Simulation summary

| formula | symmetry | case | theory | remark | result | lab value |
|---|---|---|---|---|---|---|
| Ti5WCo4 | P4/mmm | at 10 GPa | rSCAN | - | density of states within about 0.2 eV of the Fermi level 0.947 states/eV per atom | - |
| SmNi2Sb2 | I4/mmm, No. 139 | - | PBEsol | not the ground state | density of states within about 0.2 eV of the Fermi level 2.402 states/eV per atom; spin polarisation near the Fermi level 80.69 %; largest spin moment on one atom 5.446 μB | - |
| K2CdSnI6 | R3, No. 146 | - | r2SCAN | - | density 4.148 g/cm³; mean distance to the nearest neighbour 3.127 Å; lattice constant a 8.404 Å; lattice constant c 21.03 Å; mean distance from the I site to its 4 nearest neighbours 3.341 Å | - |
| Hf2Ti2MoIr3 | I-4m2, No. 119 | - | PET-MAD-S 1.6 (machine-learned potential) | without LO-TO splitting | top optical phonon 296 cm-1 | - |
| GdO2 | Fm-3m | - | PBEsol+U | - | density of states within about 0.2 eV of the Fermi level 0.805 states/eV per atom; mean Fermi velocity 2.596 10⁵ m/s; spin polarisation near the Fermi level 99.80 %; largest spin moment on one atom 6.826 μB; energy relative to the C2/m structure 243.8 meV/atom | - |
| RhAgPtNiAl4 | Pmmm, No. 47 | - | PBEsol+DMFT | - | largest lasting moment of a d shell in the paramagnet 0.044 μB; largest instantaneous moment of a d shell 1.077 μB; mass enhancement of the quasiparticles 1.070 | - |
| lead hafnate (PbHfO3) | R3c, No. 161 | - | HSE06+BSE | - | median energy of the optical transitions 6.275 eV | - |
| magnesium indium oxide (MgIn2O4) | Cmce, No. 64 | - | r2SCAN | - | mean electron mass 0.22 m_e | - |
| Li4ZrS4 | I-42m, No. 121 | - | OFR2 | - | mean electron mass 0.75 m_e | - |
| Pt2In | P63/mmc, No. 194 | (0001)-plane biaxial strain: +2%, cell clamped out of plane | LDA (VWN) | - | calculated band gap 0.00 eV | - |
| double perovskite strontium yttrium tantalate | - | at p = 8 GPa | r2SCAN | - | mean electron mass 0.77 m_e | - |
| ZnNiN | P4/mmm, No. 123 | constrained to the MgNiN lattice | PBEsol | - | net moment 0.00 μB/atom | - |
| HfTiTa2Si8 | P2, No. 3 | - | r2SCAN | - | shortest distance from Ta to its first shell of neighbours 2.602 Å; longest distance from Ta to its first shell of neighbours 3.252 Å | - |
| Mn2Fe5Al | I4/mmm, No. 139 | - | HSE12 | doubtful: it relaxed to a cell whose proportions differ from the given one's by over 8% | density of states within about 0.2 eV of the Fermi level 0.300 states/eV per atom; spin polarisation near the Fermi level -21.11 %; largest spin moment on one atom 4.152 μB | - |
| C10H18Br2N4S2Sn | P-1 | -2.4% uniaxial strain along [010] | PET-MAD-S 1.6+D3(BJ) (machine-learned potential) | doubtful: the cells may differ in a second way, such as a distortion that only some of them made, so their differences needn't come from the stated change | volume 11.1 Å³/atom | unstrained C10H18Br2N4S2Sn (P-1): volume = 11.75 Å³/atom (293 K, diffraction) |
| Ti4MoC2N3 | R3m | - | PBEsol | - | density of states within about 0.2 eV of the Fermi level 0.403 states/eV per atom | - |
| Pb2Sn2S3Te | Cm | - | r2SCAN | doubtful | hole mass (harmonic mean over directions) 0.140 m_e | - |
| TaPd6Ni2 | C2/m | - | MACE-MPA-0 (machine-learned potential) | without LO-TO splitting | top optical phonon 203 cm-1 | - |
| Ni2AuZn | I4/mmm, No. 139 | (001) plane strained biaxially by -2.25% | PBEsol | - | volume 12.5 Å³/atom | - |
| ZrFe6Ge4Si2 | P6/mmm, No. 191 | - | PET-OMat-S (machine-learned potential) | without LO-TO splitting | top optical phonon 411 cm-1 | - |
| B2 RuGa | Pm-3m | - | HSEsol | - | calculated band gap 0.00 eV | - |
| C6H8N2O2S | P21/c, No. 14 | - | rVV10 | doubtful | mean electron mass 1.85 m_e | - |
| Nb4Al | Fmmm | +1.5% uniaxial strain along [001], other dimensions held | SCAN+rVV10 | - | density of states within about 0.2 eV of the Fermi level 0.933 states/eV per atom | - |
| UO2Br | Cmcm | +0.8% uniaxial strain along [100] | B3PW91 | - | largest spin moment on one atom 1.072 μB | - |
| Mn2Ga2S5 | P-3m1, No. 164 | non-spin-polarized | r2SCAN-L | - | density of states within about 0.4 eV of the Fermi level 0.513 states/eV per atom | - |
| HfTiZr2Se2Te6 | P1, No. 1 | - | r2SCAN+D3(BJ) | - | energy of formation -1.10 eV/atom | - |
| Na4LiI5 | R-3m, No. 166 | (11-20) plane strained biaxially by +1% | r2SCAN | - | hole mass (harmonic mean over directions) 0.914 m_e; energy relative to the unstrained cell 0.667 meV/atom; mean in-plane stress, positive in tension 0.307 GPa | - |
| Y3TiCo8 | R3m | - | r2SCAN | doubtful | net moment 0.63 μB/atom | - |
| LaW2SiGeC | P4mm, No. 99 | - | r2SCAN | - | density 10.28 g/cm³; mean distance to the nearest neighbour 2.342 Å; lattice constant a 4.235 Å; lattice constant c 5.577 Å; mean distance from the W site to its 2 nearest neighbours 2.121 Å | - |
| Y3RhPd2Ga3 | P-62m, No. 189 | constrained to the Sc3RhPd2Ga3 lattice | PBEsol | - | density of states within about 0.2 eV of the Fermi level 0.598 states/eV per atom | - |
| Y6Cu4AgAu | I4/mmm, No. 139 | - | MACE-MPA-0 (machine-learned potential) | - | volume 22.2 Å³/atom | - |
| BaMg5Ga2 | Immm | - | WC | - | energy of formation -0.27 eV/atom | - |